## CaZrO3 (calcium zirconate) [No. 156]
SevenNet-l3i5+D3(BJ) (machine-learned potential) results
lowest optical phonon at the zone centre (negative if imaginary): 160.2 cm⁻¹

## AlB2As3 [P3m1]
rVV10 results
lattice constant a: 3.409 Å
lattice constant c: 21.29 Å
density: 4.237 g/cm³
mean distance to the nearest neighbour: 2.214 Å
shortest distance from Al to its first shell of neighbours: 2.530 Å
longest distance from Al to its first shell of neighbours: 2.692 Å

## ordered ZnSe0.2Te0.8 [No. 44]
HSE06@PBE results
calculated smallest direct gap: 1.877 eV

## argutite (germanium dioxide), ε_biax = -1% in the (001) plane
rigid-ion Morse (force field) results
volume: 9.3 Å³/atom
measured: unstrained GeO2 (P42/mnm): volume = 9.22 Å³/atom (diffraction)